CeZnMg (P63/mmc) | HSE (remark: doubtful: it includes the strain energy of another functional's geometry) | enthalpy of formation: -0.25 eV atom⁻¹
B19 WIr (Pmma), under uniaxial strain of +2.4% in the [001] direction | optB88-vdW (remark: doubtful) | average vF: 5.231 10⁵ m/s
C4H3F2N (Pbca), at a pressure of 3 GPa | rVV10 | volume per atom: 8.8 Å^3/atom [experimental value: C4H3F2N (Pbca) at ambient pressure: volume = 10.40 Å³/atom (120 K, diffraction)]
Ta3Cr7FeAl (P3m1) | SevenNet-0 (machine-learned potential) | K0: 228 GPa
TaWV2C4 (C2/m), in the ZrWV2C4 lattice | r²SCAN | arithmetic mean of the Voigt and Reuss shear moduli: 187.7 GPa | Hill Young's modulus EH: 456.8 GPa | Poisson's ratio from the Hill-averaged bulk and shear moduli: 0.217 | longitudinal sound speed in the polycrystalline material: 7.069 km s⁻¹ | speed of sound (shear waves, polycrystal): 4.250 km s⁻¹ | elastic-constant Debye temperature TD: 643.6 K
disodium hexafluoroiridate (Na2IrF6) (P-31m) | r²SCAN | volume per atom: 13.2 Å^3/atom
CoNiInSb (Pmma) | rMS-RPBEl (remark: doubtful: it includes the strain energy of another functional's geometry) | enthalpy of formation: -0.07 eV atom⁻¹
Sc2H2IBr3 (P3m1) | rev-vdW-DF2 | enthalpy of formation: -1.48 eV atom⁻¹